Calculations on rhombohedral Al₂BaPt in R3m with MS2 yield a volume per atom of 25 A^3/atom.
With DD-RSH-CAM+SOC, we obtain for SnHf3O8 in Immm a calculated direct band gap of 5.874 eV.
Calculations on Lu2S2Se in Immm with r2SCAN (remark: doubtful) yield a reciprocal of the direction-averaged inverse hole effective mass of 0.390 m0.
Calculations on Be2PN3 in Cmc21 (at 10 GPa) with HSE06 yield a calculated bandgap of 6.3 eV.
Experiment gives unstrained V2O3 (monoclinic, antiferromagnetic insulator, C2/c) a band gap of 0.75 eV (single crystal, optical conductivity). With HSE06, we obtain for corundum-type V2O3 in R-3c (-3.6% biaxial strain in the (10-10) plane, other dimensions held) (remark: doubtful) a calculated bandgap of 0.8 eV.
With r2SCAN, we obtain for Hg5Se4Te in R3m (+2.4% uniaxial strain along [0001], other dimensions held) (remark: without LO-TO splitting) a top zone-centre optical mode of 165 cm-1.
Calculations on Ni2Zn2Ge in P-3m1 with r2SCAN yield a phonon-limited basal-plane resistivity at 300 K of 8.044 uOhm cm, a ρc (phonon-limited, 300 K) of 13.80 uOhm cm, an electron-phonon interaction constant lambda of 0.311 and an average distance an electron travels between collisions at 300 K of 10.31 nm.
Calculations on Ti3SeO5 in P31m with LDA+U yield a calculated bandgap of 2.0 eV.